First-principles data

Q: What does PET-OMat-S (machine-learned potential) give for the Na-Li-La-Bi compound NaLi₂LaBi₂ (space group P3̄m1, trigonal)?
A: The c44 is 27.58 GPa, the polycrystalline Poisson's ratio ν (Hill average) is 0.189, the speed of sound (longitudinal, polycrystalline) is 3.270 km/s, the v_t (polycrystal) is 2.026 km/s and the elastic Debye temperature θ_D is 223.6 K.

Q: What does PBEsol give for Y2Si2O7 (space group Fd-3m)?
A: The c44 is 136.6 GPa, the polycrystalline Poisson's ratio ν (Hill average) is 0.253, the speed of sound (longitudinal, polycrystalline) is 9.005 km/s, the v_t (polycrystal) is 5.181 km/s and the elastic Debye temperature θ_D is 793.8 K.
Experimentally, Y2Si2O7 (C2/m) has a Poisson's ratio of 0.32.

Q: What does SevenNet-0 (machine-learned potential) give for the Ta-Rh compound Ta₅Rh₂ (space group I4/mmm, tetragonal)?
A: The c44 is 33.20 GPa, the polycrystalline Poisson's ratio ν (Hill average) is 0.445, the speed of sound (longitudinal, polycrystalline) is 3.986 km/s, the v_t (polycrystal) is 1.256 km/s and the elastic Debye temperature θ_D is 164.6 K.

Task: estimate the AM05 result for AlLiO₆PbSn (space group R3, rhombohedral).
Answer: c44 63.33 GPa, maximum zone-centre phonon frequency ω_max of the modelled cell 614.5 cm⁻¹, polycrystalline Poisson's ratio ν (Hill average) 0.224, speed of sound (longitudinal, polycrystalline) 5.454 km/s, v_t (polycrystal) 3.252 km/s and elastic Debye temperature θ_D 476.6 K